First-principles data

- NbMoSe$_4$ in Cm, no. 8, +1.5% uniaxial strain along [100]: rev-vdW-DF2 computed E$_g$ 0.0 eV
- stannite Cu$_2$HgGeS$_4$, +2% biaxial strain in the (001) plane: DFT (r2SCAN) (remark: doubtful: the gap is so narrow that the bands may be crossed or inverted) computed E$_g$ 0.1 eV; vs experimental value: unstrained Cu2HgGeS4 (high-temperature orthorhombic, Pmn21): band gap 1.6 eV
- MgCdS2 in R-3m: DFT (PBEsol) computed E$_g$ 1.3 eV
- TaNbWC3 in P3m1, -1.5% uniaxial strain along [0001]: DFT (PBEsol) computed E$_g$ 0.0 eV
- W$_3$Co$_3$Ge$_2$Si in P$\bar{6}$, no. 174: DFT (PBE) computed E$_g$ 0.0 eV
- ZnCl$_2$ in R$\bar{3}$m, no. 166, at 1 GPa: GW (G0W0 from PBEsol) computed E$_g$ 6.2 eV
- YScO$_3$ in P3m1, no. 156, at 4.5 GPa: GW (G0W0 from PBE) computed E$_g$ 5.7 eV; vs experimental value: YScO3 (phase not stated): band gap 5.8 eV (film, co-sputtered on Ge)
- Be2Zn2STe3 in Cm, +1% biaxial strain in the (001) plane: PW91 computed E$_g$ 1.3 eV
- W$_3$MoO$_{12}$ in Pmm2, no. 25, -3% uniaxial strain along [001]: HSE06@PBE computed E$_g$ 2.0 eV
- In$_3$GaAs$_4$ in R3m, no. 160, +1.6% biaxial strain in the (0001) plane, other dimensions held: hybrid DFT (HSE06) computed E$_g$ 0.2 eV; vs experimental value: unstrained In3GaAs4 (alloy, F-43m): band gap 0.57 eV (13 K, photoluminescence)
- AuIn$_4$ in I4/mmm, no. 139: WC computed E$_g$ 0.0 eV
- Cd$_4$HfSnO$_8$ in P2/m, no. 10, at 5 GPa: TPSS computed E$_g$ 1.1 eV